Calculated properties

At the HSE12 level, ZnGa4P4S in R3m (+1.5% biaxial strain in the (11-20) plane, other dimensions held) shows a calculated lowest direct band-gap energy E_dir of 2.598 eV. According to r²SCAN, monoclinic Cd₂BaRb₂O₄ in C2/m, #12 has a static k value of 10.6. At the r²SCAN level, orthorhombic HfCdCu₂Se₂Te₂ in Fmm2, #42 (-0.5% biaxial strain in the (001) plane) shows a calculated lowest direct band-gap energy E_dir of 1.028 eV. According to MACE-MPA-0 (machine-learned potential), rhombohedral ordered ZnAl₁.₅Ga₀.₅O₄ in R3̄m, #166 has a formation enthalpy of -2.56 eV atom⁻¹. According to HSE, Sn2SSe3 in C2 has a calculated lowest direct band-gap energy E_dir of 2.365 eV. As measured, SrTe (Fm-3m) has a smallest direct gap of 3.6 eV (optical spectroscopy). According to DD-r²SCANH, hexagonal SrTe in P6₃/mmc, #194 has a calculated lowest direct band-gap energy E_dir of 3.516 eV. According to HSE, trigonal Ni₄PdCo in P3m1, #156 has a volume per atom of 12.5 Å³/atom. At the r²SCAN level, trigonal In₃Rh₂ in P3̄m1, #164 (-2.4% uniaxial strain along [0001]) (remark: without LO-TO splitting) shows a highest optical phonon frequency at Γ of 222 cm-1. At the HSE level, monoclinic Cd₂Cs₂SPo₂ in C2/m, #12 (+1% uniaxial strain along [001]) shows a lattice constant a of 15.05 Å, a cell parameter along the b axis of 4.773 Å, a lattice parameter c of 9.298 Å, a density of 5.519 g/cm^3, an average nearest-neighbor distance ⟨dNN⟩ of 2.906 Å and a d_min(Cs–first shell) of 3.449 Å. According to PET-OMat-S (machine-learned potential), orthorhombic HfCu₂Rb₂S₄ in C222, #21 has a bulk modulus K of 29 GPa. At the HSEsol level, ZrPt2Zn in Fm-3m shows an average DOS within approximately ±0.2 eV of the Fermi level of 0.386 states/eV per atom and a Fermi velocity averaged over the Fermi surface of 8.422 10⁵ m/s. According to LDA, monoclinic CuAcF₆ in C2/m, #12 (at 10 GPa) has a calculated band gap of 0.65 eV. According to PBEsol+SOC, ScHf3N4 in Pm-3m has a volume per atom of 11.3 Å³/atom. At the PBEsol+DMFT level, tetragonal AlCuNb₄ in I422, #97 shows a largest persistent d-electron local moment in the paramagnet of 0.124 μ_B, a highest instantaneous on-site magnetic moment of the d electrons of 1.768 μ_B and a m*/m_band of 1.113. At the HSE level, tetragonal ordered MgSe₀.₂Te₀.₈ in I4̄m2, #119 (-2% biaxial strain in the (001) plane) shows a calculated band gap of 3.04 eV. According to GGA-PBEsol, orthorhombic ordered RbKSe₀.₅S₀.₅ in Pmn2₁, #31 (-0.5% biaxial strain in the (010) plane) has a min. optical phonon freq. at Γ (imag. as negative) of 46.77 cm-1, a mean electronic dielectric constant ε∞ of 3.705 and a polarization-averaged long-wavelength refractive index of 1.925. According to PBE0-1/3, orthorhombic ordered Hg₀.₅Zn₀.₅Se₀.₅Te₀.₅ in I2₁2₁2₁, #24 (at 8 GPa) (remark: without LO-TO splitting) has a highest optical phonon frequency at Γ of 260 cm-1. According to r²SCAN, Hg3Zn3Se2S2Te2 in Cm has a volume per atom of 26.8 Å³/atom. According to HSE, monoclinic La₂Ba₂O₂SeS₂ in C2/m, #12 has a me* of 0.70 m_0. According to PET-OMat-S (machine-learned potential), tetragonal CoTa₄Si in I422, #97 (+1.6% uniaxial strain along [110]) has a volume per atom of 16.0 Å³/atom. At the r²SCAN+SOC level, tetragonal HgAu₂SiTe₄ in I4̄2m, #121 shows a formation enthalpy of -0.07 eV atom⁻¹. At the HSEsol level, TaNb2Sb3 in Imm2 (at 1.5 GPa) shows a volume per atom of 20.2 Å³/atom. At the r²SCAN level, CsRbTe in F-43m shows a lattice constant a of 8.776 Å, a density of 3.399 g/cm^3, an average nearest-neighbor distance ⟨dNN⟩ of 3.800 Å and an average distance between Rb and its 4 nearest neighbours of 3.800 Å. At the GGA-PBEsol level, tetragonal Ru₆WNbSi₄ in I4/mmm, #139 (-1% uniaxial strain along [001]) shows a volume per atom of 13.1 Å³/atom. At the AM05 level, BaCaPI in R3m (remark: doubtful) shows a reciprocal of the direction-averaged inverse hole effective mass of 0.806 m_0. According to LDA, trigonal CuAuLaCa in P3m1, #156 has an average DOS within approximately ±0.2 eV of the Fermi level of 0.907 states/eV per atom and a Fermi velocity averaged over the Fermi surface of 2.767 10⁵ m/s. According to HSE, BaGaH5 in P21 has a calculated band gap of 4.15 eV. At the PET-OMAD-S (machine-learned potential) level, hexagonal SnTi₂ in P6₃/mmc, #194 shows a G_VRH of 53.70 GPa, a Young's modulus (Voigt–Reuss–Hill average) of 139.2 GPa, a C11 of 198.2 GPa, a C12 of 120.0 GPa, a C13 of 28.42 GPa and a C33 of 273.6 GPa. At the PET-MAD-S 1.6 (machine-learned potential) level, Fr2PbCl4 in I4/mmm shows a C44 of 7.19 GPa, a Poisson's ratio (Hill) of 0.279, a speed of sound (longitudinal, polycrystalline) of 2.652 km/s, a polycrystalline transverse sound velocity of 1.468 km/s and a θD^el of 142.8 K. According to LDA, trigonal ReNb₂ZrS₈ in P3m1, #156 (+0.8% biaxial strain in the (0001) plane) has an average DOS within approximately ±0.4 eV of the Fermi level of 0.618 states/eV per atom and a largest local spin magnetic moment μ_spin of 0.000 μ_B. According to BEEF-vdW, cubic GaZnYMg in F4̄3m, #216 (on the lattice of MgYAuGa) has a min. optical phonon freq. at Γ (imag. as negative) of 122.2 cm-1. At the GGA-PBEsol level, monoclinic Pd₄Hf₃Lu in Cm, #8 shows a volume per atom of 18.6 Å³/atom.